Calculated properties

Crystal; Symmetry; Case; Method; Remark; Result; lab value
Ag6 Cd2 Hg1 S6 Se6 Sn3; P1; -; DFT-PBEsol; -; average volume per atom 25.5 Å³ per atom; -
Ge6 Sn1; R3̄m; V_Ge× center (site 1 of 6), 42-atom cell; DFT (LDA); -; N(E) within ~0.4 eV of E_F 0.169 states/eV per atom; -
Ag1 Au1 Cu2 Sn2; Cmcm; (010)-oriented surface, 6.3 Å film; HISS; -; work function 4.23 eV; -
In1 La1 O3; P2₁/m; V_La× center, 30-atom cell; r2SCAN+D3(BJ)-ATM; -; "net spin magnetisation per cell 3 Bohr magnetons; maximum local spin moment 0.695 Bohr magnetons"; -
Ag1 Al3 Mn2; P4/mmm; -; MS-B86bl; doubtful: it includes the strain energy of another functional's geometry; ΔH_f -0.26 eV/atom; -
Fe2 O9 Ru1 Sr3; P3̄m1; Ir_Fe center, 1 in 6; hybrid DFT (HSE06); -; "net spin magnetisation per cell 34 Bohr magnetons; maximum local spin moment 4.035 Bohr magnetons"; -
C2 N3 V1 Zr4; Imm2; Vac_C× center (site 1 of 2), 30-atom cell, from the pure elements; PET-MAD-S 1.6 (machine-learned potential); -; ΔE_f 1.29 eV; -
α-TiAu; -; (100)-oriented surface, 5.0 Å film; DFT-PBEsol; -; N(E) within ~0.2 eV of E_F 1.459 states/eV per atom; -
Ba2 O6 Sb1 Tb1; Fm3̄m; -; DFT-PBEsol; -; "lattice parameter a 8.426 Å; mass density 7.231 g cm⁻³; average distance from each atom to its closest neighbor 2.214 Å; shortest interatomic distance 1.994 Å"; a = 8.452 Å (diffraction)
S8 Ta1 V2 W1; Pmm2; Al_V center (site 1 of 2), 1 in 4; r2SCAN+rVV10; -; "N(E) within ~0.4 eV of E_F 0.321 states/eV per atom; near-E_F spin polarization 1.21 %; maximum local spin moment 1.333 Bohr magnetons"; -
Ba5Sr5Mg2; C2/m; neutral Mg vacancy, 36-atom cell; DFT-PBEsol; -; N(E) within ~0.4 eV of E_F 1.443 states/eV per atom; -
Al1 Ca2 La1 N1; Cmmm; -; hybrid DFT (HSE06); -; calculated electronic band gap 0.00 eV; -
Ag2 Ge1 Hg1 Se3 Te1; Cm; (010)-oriented surface, 4.2 Å film; hybrid DFT (HSE06); -; calculated minimum direct band gap 2.532 eV; -
ordered Hg₀.₅Zn₀.₅O; R3̄m; (112̄0)-oriented surface, 6.4 Å film; r2SCAN+D4; -; specific surface energy 0.63 J m⁻²; -
PtNi2; -; (001) film, about 11 Å thick; HSE12s; doubtful: the cells may be in different spin or electronic states, so their differences needn't come from the stated change; work function 4.63 eV; -
Ca1 In1 Pd1; P31m; V_Pd× center (next to 3 Ca and 6 In), 27-atom cell, from the pure elements; hybrid DFT (HSE06); doubtful: it includes the strain energy of another functional's geometry; ΔE_f 1.82 eV; -
bct Sn; I4/mmm; (001) surface, 16.9 Å film; optB86b-vdW; -; work function 4.21 eV; Sn (I41/amd): work function 4.38 eV (average of many determinations)
Cu2 Ge3 Si1 Sr2; Pm; -; PET-MAD-S 1.6 (machine-learned potential); doubtful: this method may have relaxed the cell to another structure than the given one; E_mix (ref. SrCuSi₂ and SrCuGe₂, both Cmcm) 8.988 meV/atom; -
As4 Ga1 In7 P4; Pmm2; P_As× center (next to 4 In), 32-atom cell; hybrid DFT (HSE06); -; "calculated widest gap in the density of states around E_F 0.930 eV; calculated electronic gap between occupied and empty levels 0.930 eV"; -
Al1 Ca6 Mg5; C2/m; V_Ca× center (next to 2 Al, 6 Ca and 6 Mg), 24-atom cell, from the pure elements; PET-OMAD-S (machine-learned potential); -; ΔE_f 1.16 eV; -
Cs3RbPd2H8; P-4; -; mBEEF; -; average volume per atom 24.9 Å³ per atom; -
Bi1 In1 O2; -; thin film exposing the (101̄0) face, about 9 Å thick (on the ordered crystal's own axes), with Au for the outermost Bi; DFT (r2SCAN); -; work function 4.16 eV; -
Mn1 Ni5 Pt6; P2/m; (001)-oriented surface, 12.9 Å film; DFT (r2SCAN); doubtful; work function 5.03 eV; -
Ta7 V6; R3̄m; (101̄1)-oriented surface, 12.9 Å film; HSE12; -; calculated electronic band gap 0.00 eV; -